SnO (Cmc21) was studied in GW (G0W0@PBE), where its computed smallest direct gap equals 2.047 eV. In the lab, SnO (P4/nmm) shows a smallest direct gap of 2.27 eV.
tetragonal ZrGeO₄ (I4₁/a, tetragonal) (+2.4% isotropic strain within the (110) plane) was studied in MS2, where its computed smallest direct gap equals 4.343 eV.
Within PBE0@PBE, rhombohedral Sn₂ZnCdO₆ (R3, rhombohedral) ([0001], [11-20] shear strain component = +3.6%) is found to have a computed smallest direct gap of 3.449 eV.
TiO2 (P6222) (+2% biaxial strain in the (10-10) plane, other dimensions held) was studied in B3LYP, where its computed smallest direct gap equals 4.937 eV. Measurements on unstrained TiO2 (anatase, I41/amd) find a smallest direct gap of 3.5 eV.
A nanosheet of GeSb₂STe₃ (+3% in-plane uniaxial strain perpendicular to the shortest lattice vector) was studied in r2SCAN meta-GGA, where its computed smallest direct gap equals 0.487 eV.
Within HSE06@PBE, K2TaNbO6 (P4mm) (+1% biaxial strain in the (001) plane) is found to have a computed smallest direct gap of 4.162 eV.
hexagonal Ti₃Mg₂O₈ (P6₃mc, hexagonal) (using the Mg₂Zr₃O₈ cell parameters) was studied in PBE0, where its computed smallest direct gap equals 4.794 eV.
trigonal ZnCdMgS₃ (P3m1, trigonal) was studied in HSE06@PBE, where its computed smallest direct gap equals 2.780 eV.
Within DFT-LDA, trigonal CaPbSb₄O₁₂ (P-31m, trigonal) (-2% uniaxial deformation along [1-100]) is found to have a computed smallest direct gap of 2.758 eV.
rhombohedral Ga₃B₂NP₄ (R3m, rhombohedral) ([0001], [11-20] shear strain component = +4.5%) was studied in rSCAN (remark: doubtful: the gap is so narrow that the bands may be crossed or inverted), where its computed smallest direct gap equals 0.038 eV.
Within GW (G0W0@PBE), orthorhombic CSiO₄ (Cmmm, orthorhombic) is found to have a computed smallest direct gap of 3.470 eV.
monoclinic H₃InO₃ (P2₁/c, monoclinic) was studied in r2SCAN+D3(BJ), where its computed smallest direct gap equals 3.626 eV. In the lab, H3InO3 (Im-3) shows a band gap of 5.15 eV.
Within GW (G0W0@PBE), trigonal ordered In₀.₅Ga₀.₅N (P3m1, trigonal) (-1.5% uniaxial deformation along [11-20]) is found to have a computed smallest direct gap of 0.824 eV. When In0.5Ga0.5N (alloy, wurtzite, P63mc) is measured, the band gap is 1.75 eV (film, 295 K, optical absorption).
Within HSE06 hybrid DFT, ZrTi3O8 (P-4m2) is found to have a computed smallest direct gap of 3.651 eV.
Within GFN1-xTB (tight binding), rhombohedral ordered Sn₀.₁₂₅Si₀.₈₇₅C (R3m, rhombohedral) (-1% uniaxial deformation along [11-20]) is found to have a computed smallest direct gap of 2.433 eV.
Within DFT (PBEsol), LiF is found to have a computed smallest direct gap of 8.778 eV. When it is measured, the band gap is 13.7 eV (rock salt, mostly low-temperature values).